Simulation summary

Crystal  Symmetry  Case  Method  Result  measured
rock-salt europium(II) sulfide  -  -  r2SCAN  density 6.03 g/cc; E_hull (compound itself excluded from the hull) -540 meV atom⁻¹; cohesive energy 5.02 eV atom⁻¹; DOS at the Fermi level 0.33 per eV per atom  density = 5.75 g/cm³ (cubic), cohesive energy = 204.8 kcal/mol (298 K)
ordered In0.75Ga0.25P  No. 215  start: r²SCAN  GW (G0W0 from r²SCAN)  computed band-gap energy 1.6 eV  In0.75Ga0.25P (P63mc): band gap = 1.6 eV (nanostructure, 10 K, photoluminescence assigned to band-to-band emission)
white tin (tin)  -  -  r2SCAN  net spin moment 0.0 μB per atom  -
cubic perovskite SrNbO3  No. 221  -  PBEsol  ratio of the intersite electron-transfer energy cost to the hopping-induced orbital broadening 0.62  -
TlPbBi2  No. 123  -  r2SCAN  atomic volume 32 Å3/atom  -
monoclinic gallium(III) oxide  -  -  r2SCAN  p-type Fermi-level pinning energy above the valence-band maximum 1.01 eV; n-type dopability limit below the conduction-band minimum (CBM) -0.96 eV  -
rutile germania  No. 136  -  r2SCAN  hole effective mass in the heaviest direction 1.88 mₑ; valence-band DOS effective mass 1.37 mₑ; vertical energy spacing from the valence band edge to the next band below 0.82 eV; minimum splitting between the top two valence bands near the VBM 0.72 eV  -
CaLaNiFeO6  No. 7  -  r2SCAN  maximum on-site magnetic moment 2.76 Bohr magnetons; μ0M 0.53 T; magnetic energy difference ΔE = E_other − EFM (lowest-energy other order) 13.3 meV per magnetic atom  -
MgO  Fm-3m  -  r2SCAN  formation enthalpy -3.0 eV atom⁻¹  formation enthalpy = -602 kJ/mol (298 K)
Zn3BeTe4  No. 215  density: 18, kelvin: 300, masses: electron 0.59 hole 1.72  py-sc-fermi  log₁₀(p/cm⁻³) at 300 K 17.8  -
tetragonal potassium niobate  -  -  r2SCAN  net spin moment 0.0 μB per atom  -
In2GaP3  Imm2  thickness: 1500, lifetime: 10  DEVSIM  tandem device efficiency η 35.7 %; top-cell Jsc 20.9 mA/cm²; short-circuit current density of the silicon bottom cell 21.8 mA/cm²; top-junction VOC 1.23 V  -
ordered Ga0.25Al0.75N  No. 121  substitutional O on the N site  HSE06's form, relaxed  EC − ED (hybrid functional, relaxed) 0.17 eV; acceptor transition level of the defect relative to the valence band maximum, from a relaxed hybrid-functional calculation 5.13 eV; hybrid-functional deepest level of the relaxed defect, measured from the nearer band edge 0.17 eV  -
LiEuN  P42/mmc  valence: 2  PBEsol  on-site Coulomb repulsion U for 4f electrons by the constrained-occupation method 6.40 eV  -
ordered Mg0.75Zn0.25O  No. 139  density: 18, kelvin: 300, masses: electron 0.34 hole 3.21  the equilibrium of free and self-trapped holes  electron chemical potential at 300 K measured from the top of the valence band 0.26 eV; degree of dopant compensation by native defects 99 %  -
perovskite-type rubidium niobate  No. 38  -  r2SCAN  atomic volume 14 Å3/atom  volume = 13.63 Å³/atom (300 K, diffraction)